DFT (PBEsol) predicts that Mn substituting for Ta in rock-salt TaC (space group Fm-3m) (1 in 16) has an a of 4.428 Å, an average distance from the dopant site to its 6 nearest neighbors of 2.170 Å and an atomic volume change ΔΩ/Ω$_0$ of -1.016 %.
PBE+D3(BJ) gives a $\mathrm{Cl_{Se}}$ center in trigonal PtSeTe (space group #156) (1 out of 9) an a of 3.919 Å, a lattice parameter c of 4.950 Å, an average distance from the dopant site to its 3 nearest neighbors of 2.702 Å and an atomic volume change ΔΩ/Ω$_0$ of 0.598 %.
DFT (PBEsol) predicts that orthorhombic Al$_3$P$_2$As (space group #44) has an a of 3.918 Å, a cell parameter along the b axis of 11.75 Å, a lattice parameter c of 5.538 Å, a calculated density of 2.838 g/cm^3, an average nearest-neighbor distance ⟨d$_{NN}$⟩ of 2.382 Å and a shortest interatomic contact of 2.370 Å.
DFT (PBE) gives Ge substituting for Ga (site 2 of 2) in ZnGa2Se4 (space group I-4) (under +3% of biaxial strain in the (001) plane, 25% Ge) an a of 5.799 Å, a lattice parameter c of 10.90 Å, an average distance from the dopant site to its 4 nearest neighbors of 2.573 Å and an atomic volume change ΔΩ/Ω$_0$ of 1.295 %.
DFT (PBEsol) gives a $\mathrm{Bi_{Ge}}$ center (next to 1 C) in monoclinic Ge$_3$Si$_2$C (space group #8) (1 out of 18) an a of 12.27 Å, a cell parameter along the b axis of 3.672 Å, a lattice parameter c of 5.229 Å, a mean dopant–nearest-neighbour distance of 2.296 Å and an atomic volume change ΔΩ/Ω$_0$ of 2.134 %.
DFT (PBE) gives a $\mathrm{Si_{Al}}$ center (next to 1 Ag, 6 Al, 4 Ni and 3 Ru) in rhombohedral RuNi$_2$AgAl$_4$ (space group #166) (x_Si = 25%) an a of 4.180 Å, an average distance from the dopant site to its 14 nearest neighbors of 2.730 Å and an atomic volume change ΔΩ/Ω$_0$ of -1.633 %.
DFT (PBEsol) predicts that a (001) slab of WSi$_2$ (≈12-Å-thick layer) has an a of 3.202 Å, an average nearest-neighbor distance ⟨d$_{NN}$⟩ of 2.563 Å and a height difference Δz between the highest and lowest atoms of 10.29 Å.
DFT (PBEsol) gives a $\mathrm{Ge_{Sn}}$ center in LiNbO3-type MnSnO$_3$ (1 out of 8) an a of 5.333 Å, a lattice parameter c of 13.98 Å, an average distance from the dopant site to its 6 nearest neighbors of 1.964 Å and an atomic volume change ΔΩ/Ω$_0$ of -1.766 %.
r2SCAN meta-GGA gives orthorhombic TaW$_3$Mo (space group #42) an a of 3.185 Å, a cell parameter along the b axis of 4.524 Å, a lattice parameter c of 22.49 Å, a calculated density of 16.98 g/cm^3, an average nearest-neighbor distance ⟨d$_{NN}$⟩ of 2.734 Å and a shortest interatomic contact of 2.721 Å.
DFT-LDA gives a $\mathrm{S_{Cl}}$ center (13-fold site) in tetragonal BaCaF$_2$Cl$_2$ (space group #99) (x_S = 25%) an a of 4.066 Å, a lattice parameter c of 6.872 Å, an average distance from the dopant site to its 13 nearest neighbors of 3.310 Å and an atomic volume change ΔΩ/Ω$_0$ of 0.993 %.
DFT-LDA predicts that MgSn2O4 (space group Imma) has an a of 6.212 Å, a cell parameter along the b axis of 6.928 Å and a lattice parameter c of 8.725 Å.
In the lab, BiSI (Pnma) shows a = 8.513, b = 4.176, c = 10.262 Å (powder X-ray diffraction, on the paper's own axes). r2SCAN meta-GGA predicts that demicheleite-(I) (BiSI) (space group #62) has an a of 8.777 Å, a cell parameter along the b axis of 4.197 Å and a lattice parameter c of 10.67 Å.
DFT-LDA gives PbZnSSe (space group P3m1) (remark: doubtful: the cell's symmetry or starting geometry may have kept it from a lower structure) an a of 3.830 Å, a lattice parameter c of 6.771 Å, a calculated density of 7.405 g/cm^3, an average nearest-neighbor distance ⟨d$_{NN}$⟩ of 2.635 Å and a shortest interatomic contact of 2.440 Å.
DFT (PBEsol) predicts that trigonal NbSi$_3$C$_4$ (space group #156) has an a of 3.130 Å and a lattice parameter c of 10.61 Å.
DFT (PBE) predicts that orthorhombic TiWO$_5$ (space group #25) has an a of 3.759 Å, a cell parameter along the b axis of 7.414 Å, a lattice parameter c of 6.136 Å, a calculated density of 6.054 g/cm^3, an average nearest-neighbor distance ⟨d$_{NN}$⟩ of 1.881 Å and an average distance between Ti and its 4 nearest neighbours of 1.913 Å.
DFT (PBE) predicts that SnSi7 (space group R3m) (under +1% of biaxial strain in the (0001) plane) has an a of 4.004 Å and a lattice parameter c of 38.87 Å.